{"compound": "niobium disulphide (NbS2)", "space_group": "P-6m2", "system": "+3% shear deformation between [11-20] and [1-100]", "method": "r²SCAN+D3(BJ)", "avg. NN distance r_NN [Å]": 2.460, "min. S–1NN distance [Å]": 2.458, "maximum first-shell S–neighbour separation r_max [Å]": 2.483}
{"compound": "RhC6N6H3", "space_group": "P-31m", "system": "in the CoC6N6H3 lattice", "method": "MGGAC", "calculated E_g^dir [eV]": 6.514}
{"compound": "tetragonal tungstic oxide", "space_group": "P4/ncc", "system": "uniaxial [100] strain of +3.6%", "method": "B3LYP", "calculated E_g^dir [eV]": 1.982, "lab value": "unstrained WO3 (P21/c): smallest direct gap 3.5 eV (direct optical gap, photoelectrochemical)"}
{"compound": "silver antimony disulfide (AgSbS2)", "space_group": "Pnma", "system": "-0.5% (010) biaxial strain", "method": "r2SCAN meta-GGA", "electron band mass [m0]": 0.36}
{"compound": "K2NiF4-type C2S", "system": "at 16 GPa", "method": "rMS-RPBEl", "average volume per atom [Å³ per atom]": 10.1, "lab value": "Ca2SiO4 (P21/c) at ambient pressure: volume 12.32 Å³/atom (diffraction)"}
{"compound": "Pb2CoSbO6", "space_group": "Fm-3m", "method": "WC", "electronic density of states near the Fermi level (within about 0.2 eV) [states/eV per atom]": 0.558, "spin polarization near the Fermi level [%]": -82.01, "maximum atom-resolved spin moment [μ_B]": 2.781}
{"compound": "LuNi2 Laves phase", "space_group": "Fd-3m", "system": "on the lattice of PuNi2", "method": "r2SCAN meta-GGA", "bulk modulus B [GPa]": 121}
{"compound": "W5AlN6", "space_group": "P3m1", "method": "TASK", "calculated bandgap energy [eV]": 0.00}
{"compound": "Mg4IrPtAl2", "space_group": "P-6m2", "method": "PET-OMAD-S (machine-learned potential)", "average volume per atom [Å³ per atom]": 17.4}
{"compound": "Nb5CuAl4", "space_group": "P4/mmm", "system": "+1.6% (110) biaxial strain", "method": "DFT (PBEsol)", "calculated bandgap energy [eV]": 0.00}
{"compound": "CuAl2AsSe2", "space_group": "I-4m2", "method": "r2SCAN meta-GGA", "volumetric mass density [g/cc]": 4.403, "avg. NN distance r_NN [Å]": 2.424, "lattice parameter along the a axis [Å]": 3.954, "lattice parameter c [Å]": 16.91, "⟨d_NN⟩ (As site, 4-fold coordination) [Å]": 2.438}
{"compound": "CrFe2AuN", "space_group": "P4/mmm", "method": "DFT (PBEsol)", "electronic density of states near the Fermi level (within about 0.2 eV) [states/eV per atom]": 0.996, "spin polarization near the Fermi level [%]": -35.57, "maximum atom-resolved spin moment [μ_B]": 2.237, "M_orb for the most magnetic atomic species [μ_B]": 0.055}
{"compound": "Mn3Co4Pb", "space_group": "P4/mmm", "method": "SevenNet-l3i5 (machine-learned potential)", "remark": "doubtful: it relaxed to a cell whose proportions differ from the given one's by over 8%", "minimum optical phonon frequency ω_min at the Γ point (imaginary modes negative) [cm-1]": 92.64}
{"compound": "C20H12N4S4", "space_group": "C2/c", "method": "HSE06+D3(BJ)", "remark": "doubtful: the cell isn't fully relaxed", "bulk modulus B [GPa]": 11}
{"compound": "Ruddlesden-Popper Ba4Zr3S10", "space_group": "I4/mmm", "method": "CHGNet 0.3.0 (machine-learned potential)", "average volume per atom [Å³ per atom]": 26.9}
{"compound": "Gd2Rh3Al", "space_group": "R-3m", "system": "at 2.5 GPa", "method": "DFT (PBEsol)", "relative change in volume ΔV/V_0 [%]": -1.690}